PtPdGeSi (Pmn2₁)
functional: PBEsol
cell volume per atom: 15.4 Å3/atom

Sn₃C₂Ge (P3m1)
functional: CHGNet 0.3.0 (machine-learned potential)
remark: doubtful: it relaxed to a cell whose proportions differ from the given one's by over 8%
cell volume per atom: 19.9 Å3/atom

Hf3Nb5C5N3 (Amm2)
functional: PBE
cell volume per atom: 11.5 Å3/atom

InSbSe₃ (C2/m)
functional: vdW-DF-C09
cell volume per atom: 26.1 Å3/atom

Cu3Sn (P63/mmc)
functional: r2SCAN
cell volume per atom: 14.0 Å3/atom
lab value: Cu3Sn (Cmcm): volume = 14.28 Å³/atom (293 K, diffraction)

MgCdZn₆O₈ (Pm)
functional: PBE
cell volume per atom: 12.9 Å3/atom

Hf₂SiGeO₈ (P1̄)
functional: PBE
cell volume per atom: 10.8 Å3/atom

magnesium metagermanate (R32)
functional: SevenNet-0 (machine-learned potential)
cell volume per atom: 10.0 Å3/atom
lab value: MgGeO3 (C2/c): volume = 10.88 Å³/atom (293 K, diffraction)

MnCoAs (P6̄2m)
functional: PBE
cell volume per atom: 12.9 Å3/atom

scandium niobate (Pc)
functional: SevenNet-l3i5 (machine-learned potential)
cell volume per atom: 11.5 Å3/atom

Zn₆Se₃Te₂S (P1)
functional: r2SCAN
cell volume per atom: 21.8 Å3/atom

In₃AsSb₂ (Imm2)
functional: PET-MAD-S 1.6 (machine-learned potential)
cell volume per atom: 32.6 Å3/atom